WC run on MoSbF6 (R-3), on the lattice of MoBiF6 finished: net magnetic moment = 0.38 μB per atom
DD-r²SCANH run on C2Cl4N3P (Cmcm), -3% uniaxial strain along [001] finished: computed smallest direct gap = 6.884 eV
HSE06+D3(BJ) run on trigonal Ca₆SO₂Cl₆ (P-31m) finished: volume = 21.8 Å³ per atom
r²SCAN run on triclinic Hg₂Ge₂PAs₃ (P1), ordered C2 structure with 50% unlike-atom pairs finished: volume = 24.6 Å³ per atom
GGA-PBEsol run on orthorhombic CsNa₄Cl₅ (Immm) (remark: doubtful) finished: hole mass (harmonic mean over directions) = 0.984 m_e
PET-MAD-S 1.6 (machine-learned potential) run on KSnAs (P63mc) finished: volume = 31.4 Å³ per atom [expt.: volume = 31.13 Å³/atom (diffraction)]
GGA-PBEsol run on AuInSe2 (R-3m) (remark: without LO-TO splitting) finished: highest zone-center phonon frequency = 255 cm⁻¹
GGA-PBEsol run on rhombohedral Lu₂SiSe (R-3m) finished: volume = 22.1 Å³ per atom